{"compound": "trigonal Zn₃Hg₃Mg₂S₈", "space_group": "#156", "method": "HSE06", "enthalpy of formation [eV/atom]": -0.83}
{"compound": "wolframite-type InVO4", "space_group": "P2/c", "system": "+1.5% biaxial strain in the (001) plane", "method": "MACE-MPA-0 (machine-learned potential)", "cell volume per atom [Å³/atom]": 11.7, "lab value": "unstrained InVO4 (Cmcm): volume = 13.53 Å³/atom (diffraction)"}
{"compound": "hexagonal Y₂TeSeH₂", "space_group": "#187", "method": "r²SCAN", "electron band mass [mₑ]": 0.25}
{"compound": "trigonal CsGeO₆I", "space_group": "#149", "system": "same cell size and shape as RbGeO₆I", "method": "PBEsol+D3(BJ)", "static k value": 7.1}
{"compound": "cubic Au₄KCs₃", "space_group": "#221", "method": "PET-MAD-S 1.6 (machine-learned potential)", "shear modulus (VRH average) [GPa]": 6.54, "VRH Young's modulus [GPa]": 16.41, "elastic constant C11 [GPa]": 29.06, "elastic constant C12 [GPa]": 2.15, "elastic constant C44 [GPa]": 3.85, "ν (Hill average)": 0.254}
{"compound": "tetragonal AlMoNb₄", "space_group": "#123", "method": "HSE06", "DOS within ~0.2 eV of E_F [states/eV per atom]": 0.473}
{"compound": "BaSr3Hf4O12", "space_group": "P4/mmm", "method": "GW (G0W0@r2SCAN)", "calculated VBM–CBM gap [eV]": 5.54}
{"compound": "YSi2", "space_group": "P6/mmm", "system": "+2.4% uniaxial strain along [1-100]", "method": "LDA", "remark": "without LO-TO splitting", "top zone-centre optical mode [cm^-1]": 446}
{"compound": "monoclinic Mo₂WHfTe₈", "space_group": "#5", "method": "rVV10", "lowest Γ-point phonon frequency excluding acoustic modes (imaginary reported as negative) [cm^-1]": 53.32}
{"compound": "InAlSb2", "space_group": "P-4m2", "system": "+2% biaxial strain in the (001) plane, other dimensions held", "method": "TPSSh", "calculated VBM–CBM gap [eV]": 0.91}
{"compound": "zinc-blende cadmium telluride", "space_group": "#216", "method": "LDA", "calculated VBM–CBM gap [eV]": 0.58, "lab value": "band gap = 1.4 eV (p-type electrode)"}
{"compound": "tetragonal SnZn₂SiP₄", "space_group": "#82", "method": "PBEsol", "static k value": 13.6}
{"compound": "MgZnO2", "space_group": "R3m", "method": "LDA", "calculated VBM–CBM gap [eV]": 1.66, "lab value": "Mg0.5Zn0.5O (alloy): band gap = 4.5 eV (film, metastable solid solution)"}
{"compound": "trigonal Zn₂ScBaGe₂", "space_group": "#164", "method": "AM05", "enthalpy of formation [eV/atom]": -0.52}
{"compound": "Ga3BP4", "space_group": "Amm2", "method": "HSE06", "cell volume per atom [Å³/atom]": 18.0}
{"compound": "SrAg2GaGe", "space_group": "Imm2", "method": "PET-MAD-S 1.6 (machine-learned potential)", "cell volume per atom [Å³/atom]": 21.7}
{"compound": "Be6S5O", "space_group": "P31m", "system": "-0.8% biaxial strain in the (0001) plane", "method": "r²SCAN", "static k value": 7.6}
{"compound": "rhombohedral FeLu₂KO₆", "space_group": "#148", "method": "TASK", "highest spin magnetic moment among all atomic sites [μ_B]": 2.871}
{"compound": "rhombohedral PtMg₂Sr", "space_group": "#160", "method": "r²SCAN", "ρ_ab (phonon-limited, 300 K) [uOhm cm]": 15.89, "phonon-limited electrical resistivity ρ_c at 300 K [uOhm cm]": 31.95, "electron-phonon mass enhancement parameter λ": 0.402, "electron mean free path λ (300 K) [nm]": 8.218}
{"compound": "HfTaNbC2", "space_group": "Imm2", "system": "-1% biaxial strain in the (001) plane", "method": "MACE-MPA-0 (machine-learned potential)", "strain energy [meV per atom]": 3.988, "half-trace of the in-plane stress tensor (compression negative) [GPa]": -4.746}
{"compound": "tetragonal ZnCu₂Cl₄", "space_group": "#121", "method": "PBEsol", "enthalpy of formation [eV/atom]": -0.75}
{"compound": "α-SnWO₄", "system": "biaxially strained by +1.5% in the (001) plane", "method": "HSE06", "remark": "doubtful: two programs disagree under PBEsol", "calculated VBM–CBM gap [eV]": 2.50, "lab value": "unstrained SnWO4 (α, Pnna): band gap = 1.7 eV (approximate)"}
{"compound": "rhombohedral MgSrS₂O₈", "space_group": "#148", "method": "LDA", "electron band mass [mₑ]": 0.49}
{"compound": "rhombohedral B₅PAs₃Sb", "space_group": "#160", "method": "r²SCAN", "remark": "without LO-TO splitting", "top zone-centre optical mode [cm^-1]": 766}
{"compound": "Ta2NbGa2", "space_group": "P4/mbm", "method": "HSE06", "DOS within ~0.2 eV of E_F [states/eV per atom]": 0.255}
{"compound": "monoclinic dinickel boride (Ni₂B)", "space_group": "#12", "method": "PET-OMat-S (machine-learned potential)", "lowest Γ-point phonon frequency excluding acoustic modes (imaginary reported as negative) [cm^-1]": 173.3}
{"compound": "tetragonal AgTi", "space_group": "#123", "method": "HSE06", "remark": "without LO-TO splitting", "top zone-centre optical mode [cm^-1]": 212}
{"compound": "orthorhombic Cs₂SeS₂", "space_group": "#36", "method": "PBEsol", "calculated VBM–CBM gap [eV]": 1.06}
{"compound": "monoclinic Y₄Te₃Se₂S₂", "space_group": "#5", "method": "MACE-MPA-0 (machine-learned potential)", "remark": "doubtful: the cell and its end members may not have kept one structure", "alloy formation enthalpy from the C2/m parent compounds Y₄Te₃S₄ and Y₄Te₃Se₄ [meV per atom]": 14.17}
{"compound": "hexagonal titanium nitride (TiN)", "space_group": "#194", "method": "r²SCAN", "enthalpy of formation [eV/atom]": -1.86, "lab value": "TiN (NaCl type, Fm-3m): formation enthalpy = -336 kJ/mol (298 K)"}
{"compound": "KBiHf2O6", "space_group": "P4mm", "method": "PBEsol", "lowest Γ-point phonon frequency excluding acoustic modes (imaginary reported as negative) [cm^-1]": -61.49}
{"compound": "pyrite-type ruthenium dioxide", "method": "mBEEF", "calculated VBM–CBM gap [eV]": 0.00, "lab value": "RuO2 (phase not stated): band gap = 0 eV (metallic, no gap)"}